Simulation summary

DFT (LDA) run on Ga2Al3As5 (R3m), at 4 GPa finished: average volume per atom = 21.2 A^3/atom
PET-OMat-S (machine-learned potential) run on Al₅InAs₆ (P3̄1m, no. 162) finished: average volume per atom = 19.6 A^3/atom
r2SCAN+D3(BJ) run on CuC2As3 (Cmcm) finished: average volume per atom = 15.6 A^3/atom
SOGGA run on magnesium boron nitride (P6₃/mmc, no. 194), pressurized to 8 GPa finished: average volume per atom = 11.6 A^3/atom; vs measured: Mg3BN3 (P63/mmc) at ambient pressure: volume = 12.46 Å³/atom (diffraction)
PET-OMAD-S (machine-learned potential) run on InSnSb (P6₃mc, no. 186) finished: average volume per atom = 29.0 A^3/atom
PBEsol+SOC run on L12 PtCu₃ finished: average volume per atom = 12.3 A^3/atom
DFT (LDA) run on ScAlN₂ (R3m, no. 160) finished: average volume per atom = 12.0 A^3/atom
PBEsol+D3(BJ) run on kesterite CZTS, (001) biaxial strain, ε = -1.2% finished: average volume per atom = 18.8 A^3/atom; vs measured: unstrained Cu2ZnSnS4 (I-4): volume = 20.02 Å³/atom (293 K, diffraction)
DFT (r2SCAN) run on HfRhPtAu (Pmmm, no. 47) finished: average volume per atom = 16.2 A^3/atom
rev-vdW-DF2 run on hafnium digermanide (P6₂22, no. 180) finished: average volume per atom = 18.2 A^3/atom; vs measured: HfGe2 (Cmcm): volume = 18.03 Å³/atom (diffraction)
GFN1-xTB (tight binding) run on Al₅P₃As₂ (Imm2, no. 44) finished: average volume per atom = 21.4 A^3/atom
DFT (PBEsol) run on BeCdSeTe (Pmm2) finished: average volume per atom = 24.7 A^3/atom
DFT (r2SCAN) run on Cs₃AgTe (P6₃/m, no. 176) finished: average volume per atom = 49.2 A^3/atom
DFT (r2SCAN) run on AlIn3P2AsSb (P1) finished: average volume per atom = 27.0 A^3/atom
r2SCAN+rVV10 run on BaMgGa3 (I-4m2) finished: average volume per atom = 23.3 A^3/atom
DFT (r2SCAN) run on Ti₄ZnInN₂ (P6̄m2, no. 187), uniaxial strain ε = -3% along [11̄00] finished: average volume per atom = 13.4 A^3/atom